crystal; space group; case; expt.; functional; remark; result
MoWNbSi6; #42; -; -; TM; -; volume 13.6 Å³ per atom
Zn3MgSe2Te2; #156; -; -; MS2; -; theoretical smallest direct gap 1.160 eV
CoCeSiGe2; #107; -; -; HSE; -; volume 16.8 Å³ per atom
InTa4GeN2; #187; -; -; HSE; -; theoretical band gap 0.00 eV
SnSrS2; #123; keeping the CaSnS2 lattice; -; SCAN; -; theoretical band gap 0.00 eV
W7Mo; #123; -; -; HSE; -; theoretical band gap 0.00 eV
NiCoHfSi3; #160; under 2 GPa; -; r²SCAN; without LO-TO splitting; highest zone-center phonon 355 cm⁻¹
Zn2Mg2STe3; #25; -; -; MS0; -; electron effective mass 0.19 electron masses
Ti3CN2; Cm; -; -; HSE; doubtful: it includes the strain energy of another functional's geometry; formation energy -1.06 eV per atom
Au2Cs3Br; #123; -; -; PET-MAD-S 1.6 (machine-learned potential); -; volume 39.3 Å³ per atom
TaBiO4; #8; -; TaBiO4 (Pnna): volume 13.72 Å³/atom (diffraction); SevenNet-l3i5 (machine-learned potential); -; volume 15.7 Å³ per atom
In2Ni3Te2; #166; -; -; r²SCAN+rVV10; -; density of states within about 0.2 eV of the Fermi level 0.508 states/eV per atom
SnTi2O6; #162; -; -; GGA-PBEsol; -; "long-wavelength refractive index (mean over directions) 2.508; birefringence (extraordinary less ordinary index) -0.303"
MnSr2O2Cl2; #139; -; -; LDA; doubtful: it includes the strain energy of another functional's geometry; formation energy -2.63 eV per atom
Cu2GaYTe4; #10; -; -; GGA-PBEsol; -; "shear modulus (Hill average) 15.05 GPa; Young's modulus (Hill average) 40.40 GPa; Poisson's ratio (Hill average) 0.342; longitudinal speed of sound in a polycrystal 3.153 km/s; transverse speed of sound in a polycrystal 1.544 km/s; elastic Debye temperature 173.9 K"
WTe2; R3m; -; -; r²SCAN+rVV10; -; theoretical smallest direct gap 1.151 eV
Cu2Sr3BaO4Se2; #107; -; -; r²SCAN; -; "density 5.652 g/cm³; mean distance to the nearest neighbour 2.406 Å; lattice constant a 5.571 Å; lattice constant c 14.19 Å; mean distance from Ba to its 4 nearest neighbours 2.726 Å; mean distance from Sr to its 4 nearest neighbours 2.584 Å"
ScInO3; #155; -; -; GGA-PBEsol; -; formation energy -2.59 eV per atom
fergusonite NbLuO4; -; +1% (001) biaxial strain; -; HSE; -; "theoretical smallest direct gap 5.429 eV; energy relative to the unstrained cell 1.580 meV/atom; mean in-plane stress, positive in tension 1.962 GPa"
VRbOBrCl3; #1; -; -; HSE; -; bulk modulus 4 GPa
Mg2BaO3; #164; -; -; RPA@r²SCAN; -; formation energy -2.65 eV per atom
TlZnF3; Pm-3m; -; -; r²SCAN; -; "density 7.754 g/cm³; mean distance to the nearest neighbour 2.231 Å; lattice constant a 4.121 Å; mean distance from the Tl site to its 12 nearest neighbours 2.914 Å"
Sc2MnO; #160; -; -; SevenNet-l3i5 (machine-learned potential); doubtful: it relaxed to a cell whose proportions differ from the given one's by over 8%; "shear modulus (Hill average) 49.01 GPa; Young's modulus (Hill average) 134.3 GPa; elastic constant C11 288.1 GPa; elastic constant C12 176.2 GPa; elastic constant C13 121.5 GPa; elastic constant C33 195.3 GPa"
AuAgY2Ca2Te6; #38; -1% (001) biaxial strain; -; PET-OMat-S+D3(BJ) (machine-learned potential); -; "energy relative to the unstrained cell 1.307 meV/atom; mean in-plane stress, positive in tension -0.765 GPa"